Ba2LaNbO6 in C2/m, -1% biaxial strain in the (001) plane by PET-OMAD-S (machine-learned potential) → volume per atom 15.9 Å³/atom; vs measured: unstrained Ba2LaNbO6 (C2/m): volume 16.10 Å³/atom (diffraction)
Ag2SnBr6 in Fm-3m by HSE06@PBE → calculated E_gap 1.57 eV
Cu2ClI in P4mm, tetragonal by PBE+D3(BJ) (remark: doubtful) → direction-averaged optical dielectric constant 5.674, n_avg (long-wavelength limit, mean over directions) 2.382
InAl2 in Cmcm, orthorhombic by PBE → calculated E_gap 0.00 eV
Zn3STe2 in C222, -2.4% biaxial strain in the (001) plane by PBE → CBM effective mass 0.10 m_0
Al4Te2SeS in P3m1, trigonal, at 4 GPa by r²SCAN+D4 (remark: without LO-TO splitting) → highest Γ-point phonon frequency 485 cm-1
Zn3SeTe2 in P3m1, trigonal by PBEsol (remark: without LO-TO splitting) → highest Γ-point phonon frequency 217 cm-1
PbTiCl3I3, atomically thin sheet by PW91 → calculated minimum direct band gap 1.298 eV
SnSi3O8 in C2/m, monoclinic by r2SCAN → CBM effective mass 0.39 m_0
FeNbSe4 in P2/m, monoclinic, at 3 GPa by rev-vdW-DF2 → calculated E_gap 0.00 eV
InGaAlP3 in P3m1, trigonal by r2SCAN → CBM effective mass 0.15 m_0
HgMgS2 in P3m1, trigonal by SevenNet-l3i5+D3(BJ) (machine-learned potential) → C44 13.46 GPa, Poisson's ratio (Voigt–Reuss–Hill average) 0.375, v_L (polycrystal) 3.858 km s⁻¹, transverse elastic wave velocity in the polycrystal 1.725 km s⁻¹, θ_D from elastic constants 200.6 K
Ni3Ag3Ga2 in Pmmm by MACE-MPA-0 (machine-learned potential) → lowest optical phonon frequency at Γ (imaginary shown as negative) 66.83 cm-1
MgAl2TiO6 in P4/mmm by rigid-ion Morse (force field) (remark: without LO-TO splitting) → highest Γ-point phonon frequency 872 cm-1
KLiZrS3 in Cmcm, orthorhombic by PET-OMAD-S+D3(BJ) (machine-learned potential) → formation energy per atom -1.66 eV/atom
LiOH in P4/nmm, tetragonal, +1% biaxial strain in the (001) plane by r2SCAN → hole eff. mass (directional harmonic avg.) 1.841 m_0
Hf4CO3 in Pmmm, orthorhombic by MACE-MPA-0 (machine-learned potential) → lowest optical phonon frequency at Γ (imaginary shown as negative) -103.5 cm-1
rock-salt CsCl by GW (G₀W₀@PBE) → calculated minimum direct band gap 7.659 eV; vs measured: CsCl (Pm-3m): band gap 8.3 eV
rhombohedral Al4C3 in R-3m, rhombohedral, +1.6% biaxial strain in the (0001) plane, other dimensions held by PBE+D3 → hole eff. mass (directional harmonic avg.) 0.760 m_0, strain energy E_s 7.928 meV/atom, average in-plane stress (σ_xx + σ_yy)/2 (tensile > 0) 6.708 GPa
NaPb in P4/mmm, tetragonal by r2SCAN → volume per atom 27.7 Å³/atom; vs measured: NaPb (I41/acd): volume 31.04 Å³/atom (diffraction)
S in P3221, -0.75% biaxial strain in the (0001) plane by r²SCAN+D3(BJ) → lowest optical phonon frequency at Γ (imaginary shown as negative) 21.85 cm-1
InAlPAs in P3m1, trigonal, +1% biaxial strain in the (0001) plane, other dimensions held by GFN1-xTB (tight binding) → strain energy E_s 2.098 meV/atom, average in-plane stress (σ_xx + σ_yy)/2 (tensile > 0) 1.450 GPa
Ge7C in P3m1, +1.5% shear strain between [0001] and [1-100] by MACE-MPA-0 (machine-learned potential) → strain energy E_s 0.435 meV/atom, σ_shear 0.450 GPa
Sn2Ge2Se3Te3 in Cm by PET-OMat-S (machine-learned potential) (remark: without LO-TO splitting) → highest Γ-point phonon frequency 198 cm-1
In4AsN3 in P-43m, cubic, +1.5% uniaxial strain along [001] by LDA → volume per atom 18.0 Å³/atom
InGaSb2N4 in R3m, rhombohedral by PET-OMAD-S (machine-learned potential) (remark: without LO-TO splitting) → highest Γ-point phonon frequency 600 cm-1
Ga2SeS in P6_3mc, hexagonal, +2% uniaxial strain along [1-100], other dimensions held by PBE+D3(BJ) (remark: doubtful) → static dielectric constant ε_0 9.6
Co4Pd3Ni in Amm2, orthorhombic by EAM (force field) → volume per atom 12.7 Å³/atom
BaCdOS in R3m by PBE → volume per atom 22.6 Å³/atom
Cu3TaAs2I2 in Cmm2, orthorhombic by PBEsol → lattice parameter a 8.085 Å, b-axis lattice constant 8.180 Å, unit cell dimension c 5.827 Å, crystal density 6.680 g/cm³, ⟨d_NN⟩ 2.453 Å, shortest bond length from As to its first coordination sphere 2.377 Å
Li7Mn4RhO12 in C2 by MACE-MPA-0 (machine-learned potential) → bulk modulus 120 GPa
Heusler VFe2Sn by WC (remark: not the ground state) → electronic density of states near the Fermi level (within about 0.2 eV) 1.066 states/eV per atom, mean carrier speed at the Fermi energy 1.446 10⁵ m/s, spin polarization near E_F 67.94 %, maximum atom-resolved spin moment 0.679 μB